Formula; Symmetry; System; Theory; Result; observed
PrFe4P12; Im-3; -; optB88-vdW; "elastic modulus C33 312 GPa; elastic modulus C44 111 GPa; elastic modulus C66 111 GPa"; -
TiOBr; Pmmn; on the r2SCAN+U+rVV10 structure; G0W0@HSE06; theoretical minimum vertical gap between the valence and conduction bands 2.91 eV; optical gap 2.0 eV (roughly, between 4 and 300 K, by optical transmittance, on a single crystal)